Simulation summary

Q: What does PET-OMat-S (machine-learned potential) give for tetragonal U-Ru-Ga compound URuGa5 [P4/mmm, tetragonal] (remark: not the ground state)?
A: The average volume per atom is 18.3 Å3/atom.

Q: What does LDA (VWN) give for Pt2In [P63/mmc] (-1% biaxial strain in the (0001) plane)?
A: The density of states within about 0.2 eV of the Fermi energy is 0.288 states/eV per atom.

In the lab, C14H16N2O6 (P-1) shows a volume of 9.51 Å³/atom (298 K, diffraction).
Task: estimate the PET-MAD-S 1.6+D3(BJ) (machine-learned potential) result for triclinic C14H16N2O6 [P-1, triclinic].
Answer: average volume per atom 8.5 Å3/atom

Q: What does r2SCAN meta-GGA give for monoclinic NiMo2Si2 (nickel molybdenum silicide) [C2/m, monoclinic]?
A: The cell length a is 9.684 angstrom, the length of lattice vector b is 3.519 angstrom, the cell parameter along the c axis is 8.889 angstrom, the theoretical density is 7.698 g/cm^3, the mean distance to the closest neighbouring atom is 2.309 angstrom and the conventional unit-cell parameter β is 119.1 deg.

Q: What does r2SCAN meta-GGA give for orthorhombic MgAg2TeSe4 [Imma, orthorhombic] (biaxially strained by +1% in the (010) plane, cell otherwise fixed)?
A: The mean distance to the closest neighbouring atom is 2.799 angstrom, the smallest first-neighbour distance of selenium is 2.767 angstrom and the maximum distance from Se to its first-shell neighbors is 2.925 angstrom.

Task: estimate the mTASK result for RbFeGaF6 [P312] (+1.2% shear strain between [0001] and [1-100]).
Answer: maximum site-projected spin moment 3.822 μB

Task: estimate the rSCAN result for orthorhombic Pt2B (platinum boride) [Pnnm, orthorhombic] (under 4 GPa pressure).
Answer: calculated E_gap 0.00 eV

Task: estimate the r2SCAN meta-GGA result for rhombohedral Cs-Na-In-Bi compound CsNaInBi [R3m, rhombohedral].
Answer: formation energy from the elements -0.36 eV/atom

Task: estimate the DFT-LDA result for RbKS5 [Cm] (remark: doubtful: it includes the strain energy of another functional's geometry).
Answer: formation energy from the elements -0.69 eV/atom

Task: estimate the DFT (PBEsol) result for cubic Fr2TeCl6 [Fm-3m, cubic].
Answer: B_0 11 GPa

Task: estimate the r2SCAN meta-GGA result for cubic barium hexafluorostannate [Fm-3m, cubic] (ε_biax = +1.6% in the (111) plane).
Answer: total energy per atom referenced to zero strain 0.687 meV per atom and mean in-plane stress (negative in compression) 0.322 GPa

Task: estimate the HSE06 hybrid DFT result for tetragonal La2Bi2In2O (lanthanum bismuth indium oxide) [I4/mmm, tetragonal].
Answer: average volume per atom 29.5 Å3/atom